vdW-DF2 gives MnC4N6 (space group P42/mnm) (remark: not the ground state) a maximum site-projected spin moment of 4.435 μB. Experiment gives MnC4N6 (Pnnm) an ordered moment of 4.61 μB (for Mn, neutron powder diffraction).

PBEsol+U gives the (11-20) surface of AgCuF6 (space group R-3) (10.5 Å film) (remark: doubtful) a maximum site-projected spin moment of 0.003 μB.

PBEsol predicts that PbRuTeO6 (space group P312) has a maximum site-projected spin moment of 1.182 μB.

r2SCAN predicts that Mn substituting for Mg (Mn_Mg) in monoclinic MgWO4 (sublattice concentration 1/4) (remark: doubtful: differences from other cells or methods may come from unequal k-meshes, smearings or other settings) has a maximum site-projected spin moment of 4.237 μB.

PBEsol+U gives Np1 O1 Se1 (space group P4/nmm) a maximum site-projected spin moment of 2.987 μB.

r2SCAN+D3(BJ)-ATM predicts that the (001) surface of Cd2 Cu1 O8 P2 (space group P-1) (d_slab = 13.0 Å) has a maximum site-projected spin moment of 0.698 μB.

LDA predicts that Br6 Mg2 Ni1 (space group C2/m) has a maximum site-projected spin moment of 1.333 μB.

HSE06 predicts that the (100) surface of Cl6 Hg1 Mn1 Rb2 (space group Fm-3m) (d_slab = 10.8 Å) (remark: not the ground state) has a maximum site-projected spin moment of 4.586 μB.

HSE06 predicts that a neutral missing N atom (V_N) (4-fold site) in Ge2 Li4 N6 Sr3 (space group C2/m) (45-atom supercell) (remark: doubtful: the result may have an error that comes from the set-up or the analysis) has a maximum site-projected spin moment of 0.059 μB.

PBEsol+D3(BJ) predicts that the (100) surface of Al4 Np1 (space group Imma) (d_slab = 8.8 Å) (remark: not the ground state) has a maximum site-projected spin moment of 3.709 μB.

r2SCAN predicts that F5 La1 Mn1 (space group C2/c) (remark: not the ground state) has a maximum site-projected spin moment of 4.381 μB.

r2SCAN gives the (11-20) surface of Ba1 Co1 F6 (space group R-3m) (d_slab = 10.9 Å) a maximum site-projected spin moment of 3.470 μB.

HSE06 gives Ta substituting for Sn (Ta_Sn) (3-fold site) in O4 Sn3 (space group P21/c) (sublattice concentration 1/12) (remark: doubtful: differences from other cells or methods may come from unequal k-meshes, smearings or other settings) a maximum site-projected spin moment of 0.238 μB.

HSE06 gives wolframite-type NiWO4 (remark: not the ground state) a maximum site-projected spin moment of 1.757 μB. In the lab, it shows an ordered moment of 2.25 μB (single crystal, for Ni, single-crystal neutron diffraction).

PBEsol predicts that the (11-20) surface of F6 Ga1 Ni1 Tl1 (space group P312) (d_slab = 5.2 Å) has a maximum site-projected spin moment of 1.615 μB.

r2SCAN+D3(BJ) gives a neutral Al vacancy (site 1 of 2) in Al4GeSiO10 (space group Amm2) (48-atom cell) a maximum site-projected spin moment of 0.643 μB.